{"formula": "hexagonal Zr6RuAl2", "sg": "#189", "xc": "DFT-r2SCAN", "reflectance (λ = 450 nm) [%]": 53, "reflectance (λ = 550 nm) [%]": 52, "reflectance (λ = 633 nm) [%]": 51, "reflectance (λ = 650 nm) [%]": 50}
{"formula": "trigonal Zr8C3As2N3", "sg": "#164", "xc": "DFT-r2SCAN", "mean atomic volume [Å³/atom]": 14.3}
{"formula": "SrRhAl9", "sg": "P63/mmc", "xc": "DFT-r2SCAN", "nearest-neighbour Rh–Al distance [Å]": 2.53, "nearest-neighbour Sr–Al distance [Å]": 3.36}
{"formula": "monoclinic Hf3Fe5P4", "sg": "#6", "xc": "DFT-r2SCAN", "occupation n_5d per Hf atom": 3.4, "DOS-weighted average of E − EF over occupied Hf 5d states [eV]": -3.45, "occupation n_3d per Fe atom": 6.9, "DOS-weighted average of E − EF over occupied Fe 3d states [eV]": -2.53, "occupation n_3p per P atom": 3.8, "DOS-weighted average of E − EF over occupied P 3p states [eV]": -5.33}
{"formula": "rhombohedral Sc2AuZn16", "sg": "#160", "xc": "DFT-r2SCAN", "ε″ (interband, 0.5 eV)": 134, "ε″ (interband, 0.75 eV)": 67, "ε″ (interband, 1 eV)": 39, "ε″ (interband, 1.25 eV)": 27, "ε″ (interband, 1.5 eV)": 23, "ε″ (interband, 2 eV)": 23}
{"formula": "monoclinic Ba2PtIn", "sg": "#8", "xc": "r2SCAN+rVV10", "hyperbolic bandwidth [eV]": 0.00, "average interband dielectric loss factor ε″ over the 800–2500 nm band": 28}
{"formula": "Cs4HClF2", "sg": "P2/m", "xc": "r2SCAN with spin–orbit coupling", "VB spin splitting [meV]": 0.00, "valence-band linear Rashba/Dresselhaus spin-splitting coefficient [eV Å]": 0.00, "spin splitting of the conduction band [meV]": 0.00, "CB spin-splitting coefficient α [eV Å]": 0.00}
{"formula": "orthorhombic Ca3CoAl4O10", "sg": "#29", "xc": "r2SCAN+U", "net magnetization [μB/atom]": 0.17}
{"formula": "monoclinic RbNaNpCl5", "sg": "#15", "xc": "r2SCAN+U", "Vzz at the Rb nucleus [×10²¹ V/m²]": 4.09, "Rb-site field-gradient asymmetry parameter": 0.63, "magnitude of the Rb quadrupole coupling constant [MHz]": 13.2, "frequency of the uppermost Rb NQR line [MHz]": 7.01, "Vzz at the Na nucleus [×10²¹ V/m²]": 0.58, "Na-site field-gradient asymmetry parameter": 0.04}
{"formula": "tetragonal Rh2ZnIn", "sg": "#123", "xc": "DFT-r2SCAN", "unscreened Drude plasma energy [eV]": 5.54, "energy of the lowest-lying plasmon [eV]": 12.95, "−ε1/ε2 at 633 nm": 0.01, "solar absorptance of an opaque sample [%]": 43, "visible light transmittance of a 10 nm film [%]": 25, "hyperbolic bandwidth [eV]": 0.00}
{"formula": "C6H14Cl2N2O2Zn", "sg": "P-1", "xc": "r2SCAN+rVV10", "m*_DOS (electrons) [m₀]": 8.8, "effective density of states for electrons at T = 300 K [cm⁻³]": 6.6e+20, "splitting between the lowest and second-lowest conduction bands [eV]": 0.01, "hole effective mass mp* [m₀]": 19, "density-of-states mass md* for holes [m₀]": 15, "valence band effective density of states Nv at 300 K [cm⁻³]": 1.5e+21}
{"formula": "hexagonal Gd3FeAlS7", "sg": "#173", "xc": "DFT-r2SCAN", "energy above hull (E_hull) [meV atom⁻¹]": 8, "cohesive energy (E_coh) [eV per atom]": 5.25, "calculated density [g/cc]": 5.16}
{"formula": "TiMnPd4", "sg": "C2/m", "xc": "DFT-r2SCAN", "(ρλ)_max (worst transport axis) [×10⁻¹⁶ Ω m²]": 33.6}
{"formula": "garnet-type Ca3Sc2Ge3O12", "xc": "DFT-r2SCAN", "mean atomic volume [Å³/atom]": 12.2, "experimental value": "volume 12.24 Å³/atom (diffraction)"}
{"formula": "monoclinic Li5Hf2F13", "sg": "#12", "xc": "DFT-r2SCAN", "me* [m₀]": 4.80}
{"formula": "NbCoGa", "sg": "P63/mmc", "xc": "DFT-r2SCAN", "average Nb Bader charge [e]": 0.94, "average Co Bader charge [e]": -0.53, "average Ga Bader charge [e]": -0.42}
{"formula": "Tl9GdSe6", "sg": "I4/m", "xc": "r2SCAN+rVV10", "nearest-neighbour Gd–Se distance [Å]": 2.89, "nearest-neighbour Tl–Se distance [Å]": 3.01}
{"formula": "Ba2AuP3", "sg": "Fmmm", "xc": "r2SCAN+rVV10", "Bader volume averaged over Ba sites [Å^3]": 26.5, "Bader volume averaged over Au sites [Å^3]": 25.8, "Bader volume averaged over P sites [Å^3]": 26.5}
{"formula": "Sr3Si2As4", "sg": "C2/c", "xc": "r2SCAN with spin–orbit coupling", "VB spin splitting [meV]": 0.00, "valence-band linear Rashba/Dresselhaus spin-splitting coefficient [eV Å]": 0.00, "spin splitting of the conduction band [meV]": 0.00, "CB spin-splitting coefficient α [eV Å]": 0.00}
{"formula": "orthorhombic ScZr3Ir4", "sg": "#47", "xc": "DFT-r2SCAN", "remark": "metallic, and in good metals electrons carry most of the heat", "K/G": 3.58, "longitudinal speed of sound [km/s]": 4.57, "vt [km/s]": 2.06, "mean acoustic wave velocity [km/s]": 2.32, "Debye temperature θD [K]": 266, "minimum lattice thermal conductivity [W m-1 K-1]": 0.72}
{"formula": "Y4MgV3O12", "sg": "P-1", "xc": "r2SCAN+U", "energy above hull (E_hull) [meV atom⁻¹]": 1, "calculated density [g/cc]": 5.38}
{"formula": "monoclinic Y6Ge2C", "sg": "#14", "xc": "DFT-r2SCAN", "Y 4d partial density of states at the Fermi level per eV per Y atom": 0.74, "Ge 4s partial density of states at the Fermi level per eV per Ge atom": 0.013, "Ge 4p partial density of states at the Fermi level per eV per Ge atom": 0.11, "C 2p partial density of states at the Fermi level per eV per C atom": 0.088}
{"formula": "cubic Y4CuAl12", "sg": "#229", "xc": "DFT-r2SCAN", "real part of the relative permittivity at 633 nm": -2.3, "imaginary part of the relative permittivity at 633 nm": 30}
{"formula": "BaCuF4", "sg": "Cmc21", "xc": "r2SCAN shifted to the HSE06 gap", "static index of refraction (electronic only)": 1.55, "ε_inf": 2.40, "n(589 nm)": 1.56, "long-wavelength birefringence": 0.064, "double refraction for 589 nm light": 0.071, "Abbe number (νd)": 57}